Computed values

compound; symmetry; system; expt.; theory; remark; result
Mn2Mo2Fe; P4/m, #83; 1 + 1 superlattice; -; DFT-PBEsol; -; "DOS near EF (about ±0.4 eV) 1.074 states/eV per atom; spin polarization near EF 27.84 %; maximum site-projected spin moment 2.522 μB"
WBC; P2/c; 2 + 2 superlattice; -; HISS; -; DOS near EF (about ±0.4 eV) 0.248 states/eV per atom
ZrPtNiCd; F-43m, #216; -; -; DFT (LDA); -; DOS near EF (about ±0.4 eV) 0.671 states/eV per atom
Ti4WRu3; P4/mmm, #123; -; -; BLYP+SOC; -; DOS near EF (about ±0.4 eV) 0.575 states/eV per atom
hexagonal close-packed lutetium; -; -; -; r²SCAN-L; -; DOS near EF (about ±0.4 eV) 1.524 states/eV per atom
ordered Hf2Zr0.5Ti0.5N; Cmmm, #65; 2 + 2 superlattice; -; DFT-HSE06; -; DOS near EF (about ±0.4 eV) 0.403 states/eV per atom
MnFeIr4Co2; Pmmm; 2 + 2 superlattice; -; r²SCAN+rVV10; "not the ground state; doubtful"; "DOS near EF (about ±0.4 eV) 0.991 states/eV per atom; spin polarization near EF 16.21 %; maximum site-projected spin moment 3.267 μB; orbital moment of the most magnetic element 0.059 μB"
Mo6RhGa; Pm-3, #200; -; -; r²SCAN+rVV10; -; DOS near EF (about ±0.4 eV) 0.879 states/eV per atom
La2Lu2SiGeO; I4mm, #107; 1 + 1 superlattice; -; optPBE-vdW; -; DOS near EF (about ±0.4 eV) 0.745 states/eV per atom
hcp yttrium; -; -; -; optB88-vdW; -; DOS near EF (about ±0.4 eV) 1.720 states/eV per atom
Pt5Ru; Cmmm, #65; -; -; LDA (VWN); -; DOS near EF (about ±0.4 eV) 1.481 states/eV per atom
HfCr2; Fd-3m; -; -; DFT-PBEsol; -; "DOS near EF (about ±0.4 eV) 0.706 states/eV per atom; polycrystalline shear modulus in the Voigt-Reuss-Hill approximation 71.55 GPa; Hill Young's modulus EH 192.3 GPa; C11 297.1 GPa; C12 159.8 GPa; C44 73.54 GPa"
Hf3Pt2Ni; P2_1/m, #11; -; -; DFT-r2SCAN; -; DOS near EF (about ±0.4 eV) 0.638 states/eV per atom
MoWCr10; Pmma; 2 + 2 superlattice; -; DFT-r2SCAN; -; DOS near EF (about ±0.4 eV) 0.675 states/eV per atom
ordered Ta3Al0.5Ga0.5; Amm2, #38; 1 + 1 superlattice; -; SCAN+rVV10; -; DOS near EF (about ±0.4 eV) 0.564 states/eV per atom
ordered MnCoPtAl0.5Ga0.5; P-4m2, #115; 1 + 1 superlattice; -; DFT-PBEsol; -; "DOS near EF (about ±0.4 eV) 0.350 states/eV per atom; spin polarization near EF 29.26 %; maximum site-projected spin moment 3.400 μB"
SrMgNiPdSi2; P2/c; 2 + 2 superlattice; -; DFT-PBEsol; -; DOS near EF (about ±0.4 eV) 0.453 states/eV per atom
tungsten diboride (WB2); R-3m, #166; -; -; vdW-DF3-opt1; -; DOS near EF (about ±0.4 eV) 0.169 states/eV per atom
Ba2PtCu; R3m; -; -; SCAN+rVV10; -; DOS near EF (about ±0.4 eV) 0.689 states/eV per atom
MnCoSi; Pnma, #62; -; ordered moment 2.6 μB (for Mn, at 4.2 K, by neutron diffraction); DFT-PBEsol; -; "DOS near EF (about ±0.4 eV) 0.735 states/eV per atom; spin polarization near EF -17.19 %; maximum site-projected spin moment 2.715 μB"
niobium monosulfide (NbS); P-6m2, #187; -; -; DFT-PBEsol; -; DOS near EF (about ±0.4 eV) 0.579 states/eV per atom
YPtPdIn; P63mc; -; -; DFT-PBEsol; -; DOS near EF (about ±0.4 eV) 0.533 states/eV per atom
Hf6PtPd; Pm-3; -; -; DFT-HSE06; -; DOS near EF (about ±0.4 eV) 0.808 states/eV per atom
MnCoGe; P63/mmc; -; ordered moment 2.4 μB (hexagonal Ni2In-type, for Mn, NMR); DFT (LDA); -; "DOS near EF (about ±0.4 eV) 0.830 states/eV per atom; spin polarization near EF -14.78 %; maximum site-projected spin moment 2.206 μB; MCA energy (positive for easy-axis anisotropy) -0.014 meV per atom; Ku -0.192 MJ/m³; orbital moment of the most magnetic element 0.017 μB"